{"compound": "Al2VO4", "space_group": "P4122, #91", "method": "r2SCAN", "bulk modulus [GPa]": 219}
{"compound": "α-quartz germanium dioxide", "method": "r2SCAN", "volume [Å³/atom]": 13.6, "experiment": "volume = 13.53 Å³/atom (diffraction)"}
{"compound": "LiMnAs", "space_group": "F-43m", "system": "(331) surface", "method": "r2SCAN", "surface energy [J/m2]": 0.76}
{"compound": "ScZnIn", "space_group": "F-43m, #216", "method": "HSE06", "computed band gap [eV]": 0.00}